AuIrTi6 (space group Pm-3, #200), uniaxially strained by -1.5% along [001] by PBE => calculated Eg 0.00 eV
ordered Sc0.75Al0.25N (space group I4/mmm, #139) by HSEsol => calculated Eg 1.36 eV
InCuAgIr (space group Pmmm, #47), -1.5% (001) biaxial strain by r2SCAN => calculated Eg 0.00 eV
PbZrBa2O6 (space group Fm-3m, #225), -3% biaxial (001) strain at constant perpendicular cell length by PBE => calculated Eg 2.61 eV
ordered PbSe0.5Te0.5 (space group R-3m, #166) by GW (G0W0 from PBE) => calculated Eg 0.86 eV [lab value: PbSe0.5Te0.5 (alloy, Fm-3m): band gap = 0.3 eV (300 K, optical gap)]
rock-salt RbCl (space group Fm-3m) by GW (G0W0 from PBE) => calculated Eg 7.86 eV [lab value: band gap = 8.2 eV (rocksalt, 80 K, direct, Γ15(3/2)-Γ1 interband threshold, optical absorption)]
Cd2MgTe3 (space group P3m1, #156) by PBE+D3 => calculated Eg 1.14 eV
PtPd2 (space group I4/mmm), +2% uniaxial strain along [100] by rev-vdW-DF2 => calculated Eg 0.00 eV